DFT results

FeMn2NaO6 (space group No. 59) was studied in DFT-r2SCAN, where its formation energy equals -1.83 eV/atom.

Al2Be2F13Li3 (space group No. 149) was studied in DFT-r2SCAN, where its formation energy equals -3.49 eV/atom.

CrO6P2 (space group No. 98) was studied in DFT-PBE, where its formation energy equals -1.96 eV/atom.

Within HSEsol, AlLiS2 (space group No. 122) is found to have a formation energy of -1.43 eV/atom.

RaBa3Ta2O9 (space group P321) was studied in DFT-PBEsol, where its formation energy equals -2.98 eV/atom.

CoFe2Se4 (space group No. 50) was studied in DFT-r2SCAN, where its formation energy equals -0.35 eV/atom.

Within DFT-r2SCAN, CuMn2O4 (space group No. 91) is found to have a formation energy of -1.65 eV/atom.

Within DFT-r2SCAN, K2LiO6Os (space group No. 44) is found to have a formation energy of -1.43 eV/atom.

Nb3S5 (space group No. 1) was studied in DFT-PBE, where its formation energy equals -1.16 eV/atom.

Within DFT-HSE06, AcLuO3 (space group No. 74) is found to have a formation energy of -3.55 eV/atom.

Within DFT-r2SCAN, Pt7Rb2Yb2 (space group No. 164) is found to have a formation energy of -0.70 eV/atom.

cubic Laves phase Al2Ce was studied in DFT-PBE, where its formation energy equals -0.46 eV/atom. When Al2Ce (Fd-3m) is measured, the formation enthalpy is -150 kJ/mol (powder, 300 K, direct isoperibol calorimetry).